Calculated properties

ordered Mg₀.₂₅Zn₀.₇₅O (space group I4̄2m), -3% isotropic strain within the (100) plane by DFT-PBE (remark: without LO-TO splitting) => maximum zone-center phonon frequency (no LO-TO splitting) 531 1/cm
Eu₂Hg₆Zn₃ (space group R3̄c) by PBE+U => mean atomic volume 24.3 A^3/atom
YZrTe2 (space group R-3m), at 6 GPa by CHGNet 0.3.0 (machine-learned potential) => mean atomic volume 24.7 A^3/atom
TiZr₂O₆ (space group Immm), at 6 GPa by DFT-PBE => d_max from Zr to its first coordination shell 2.201 Å, volume change -2.379 %
Pd₃Nb₂Te₈ (space group Pbam) by PET-OMat-S+D3(BJ) (machine-learned potential) (remark: without LO-TO splitting) => maximum zone-center phonon frequency (no LO-TO splitting) 248 1/cm
Pb₂HfSnO₆ (space group Pmm2), in the Pb₂TiSnO₆ lattice by DFT-PBE => reciprocal of the direction-averaged inverse hole effective mass 0.527 m0
Al2InGaO6 (space group R3) by HSEsol => calculated energy gap 4.88 eV
SnGeSiN₄ (space group Pm) by PET-OMAD-S+D3(BJ) (machine-learned potential) => VRH shear modulus G 65.52 GPa, Hill-averaged Young's modulus 172.5 GPa
Ga₅AlP₃As₃ (space group Pmm2), uniaxial [001] strain of -2% by DFT-PBEsol => reciprocal of the direction-averaged inverse hole effective mass 0.171 m0, strain energy 2.389 meV atom⁻¹, stress along the uniaxial loading direction (positive for tension) -1.662 GPa
CsAg₂Cl₃ (space group Cmcm) by DFT-r2SCAN (remark: doubtful) => reciprocal of the direction-averaged inverse hole effective mass 2.080 m0
AgCrS₂ (space group P3̄m1), in the NaCrS₂ lattice by DFT-r2SCAN => highest spin moment of any atom 2.915 Bohr magnetons [measured: unstrained AgCrS2 (R3m): ordered moment = 2.66 μB (for Cr, 1.5 K, neutron powder diffraction)]
CoAl (space group P2₁3), under biaxial strain of +3.6% in the (111) plane, other dimensions fixed by DFT-PBEsol => calculated energy gap 0.00 eV [measured: unstrained CoAl (Pm-3m): band gap = 0 eV (metallic, no gap)]
Ga₅AlP₅As (space group Cm), -1% isotropic strain within the (001) plane by HSE06@PBE => calculated energy gap 1.19 eV
VTa₂NbC₄ (space group Pmm2) by PET-OMAD-S (machine-learned potential) => mean atomic volume 10.5 A^3/atom
ordered InP₀.₅As₀.₅ (space group Cm), under biaxial strain of +1.6% in the (001) plane, other dimensions fixed by DFT-PBEsol => mean NN distance 2.594 Å, d_min(As–first shell) 2.630 Å, d_max from As to its first coordination shell 2.670 Å
SrLuCuS3 (space group Cmcm) by r2SCAN+rVV10 => average electron effective mass 0.58 m0
HoAgSe₂ (space group I4₁/amd) by DFT-r2SCAN => calculated energy gap 0.00 eV
Ge₂Zn₃As₂O₂ (space group I4/mmm) by DFT-PBEsol (remark: without LO-TO splitting) => maximum zone-center phonon frequency (no LO-TO splitting) 560 1/cm
TiMo₃N₄ (space group P6̄m2), [112̄0] axis strained by +1.6%, remaining dimensions unchanged by DFT-PBEsol => calculated energy gap 0.00 eV
simple cubic Sb, at 2 GPa by DFT-PBEsol (remark: doubtful) => density of electronic states g(E) within roughly 0.2 eV on either side of the Fermi level 0.462 states/eV per atom
BaSrTi₂O₆ (space group P4/mmm), uniaxial [001] strain of +0.75% by DFT-PBE => a-axis lattice constant 3.981 Å, lattice parameter c 8.032 Å, ρ 5.436 g/cm^3, mean NN distance 2.150 Å, d_min(Sr–first shell) 2.778 Å, d_max from Sr to its first coordination shell 2.815 Å
BiF3 (space group Fm-3m) by PET-OMAD-S (machine-learned potential) => wavenumber of the lowest-lying optical phonon at the Brillouin zone centre (negative if imaginary) -139.4 1/cm
W₂Mo₂S₃Se₅ (space group P3m1), +1.5% isotropic strain within the (0001) plane by rSCAN => reciprocal of the direction-averaged inverse hole effective mass 0.847 m0
InGaNAs (space group I2₁2₁2₁) by SevenNet-0 (machine-learned potential) (remark: without LO-TO splitting) => maximum zone-center phonon frequency (no LO-TO splitting) 391 1/cm
ordered In₀.₅Ga₁.₅O₃ (space group Cm), +2% isotropic strain within the (010) plane by DFT-PBEsol => a-axis lattice constant 12.85 Å, unit-cell parameter b 3.103 Å, lattice parameter c 6.060 Å, ρ 5.922 g/cm^3, mean NN distance 1.901 Å, d_min(In–first shell) 2.116 Å
Li2SnN2 (space group P-3m1), +0.5% uniaxial strain along [0001] by GW (G0W0@LDA) (remark: doubtful: the step to a band edge, which was taken from another method's bands, may not hold here) => calculated energy gap 3.09 eV
InAl₂N₃ (space group Cm), +1% isotropic strain within the (010) plane by PBE0@PBE => calculated energy gap 3.31 eV
Ta₂NbMo₂C₅ (space group I4/mmm), -1% isotropic strain within the (001) plane by DFT-PBE => strain perpendicular to the (001) plane 0.397 %
MnFePtCo (space group Pmmm) by DFT-PBE => density of electronic states g(E) within roughly 0.4 eV on either side of the Fermi level 1.191 states/eV per atom, highest spin moment of any atom 3.010 Bohr magnetons
ordered W₀.₅Mo₀.₅Se₂, 2D sheet by DFT-PBEsol => formation energy -0.64 eV atom⁻¹
anti-La2O3-type Mg₃Sb₂, -3% isotropic strain within the (101̄0) plane by PW91 => strain energy 10.99 meV atom⁻¹, avg. in-plane stress (+ = tension) -2.260 GPa
BN (space group P6₃/mmc), under biaxial strain of +1% in the (0001) plane, other dimensions fixed by HSE06@PBE => calculated energy gap 4.79 eV [measured: unstrained BN (hexagonal, P63/mmc): band gap = 6.4 eV (approximate)]